First-principles data

PbMnBr4 [P2/m, #10], 2D slab, 2-layer stack by HISS => valence band maximum below the vacuum level 7.56 eV
strontium dioxide [Cmcm, #63], Sc_Sr center, 1/16 substitution by HSE06 hybrid DFT => ΔE_sub -1.27 eV
Ag2RuBr6 [R-3, #148], 2D slab, number of layers: 1 by HISS => electron affinity (EA) 5.87 eV
HfRu2Ge [Fm-3m, #225], Sb_Ge center, 1/8 substitution by HSE06 hybrid DFT => ΔE_sub 1.39 eV
Hf2Ge [I4/mcm], Sb substituting for Hf, 1 in 16 by PET-OMAD-S (machine-learned potential) => ΔE_sub 1.39 eV
GaB5P6 [P3m1] by MACE-MPA-0 (machine-learned potential) => bulk elastic modulus 132 GPa
YCo2AlC [Cmcm, #63], Hf_Y center, 1/6 substitution by r2SCAN meta-GGA => ΔE_sub 0.36 eV
monoclinic Ba2BiTaO6, Sr_Ba center, 1/8 substitution by HSE06 hybrid DFT => theoretical width of the largest electronic gap close to EF 3.712 eV, theoretical energy separation between the highest filled and lowest empty states 3.712 eV [experiment: Ba2BiTaO6 (R-3): band gap = 3.2 eV (film, 40 nm, optical absorption)]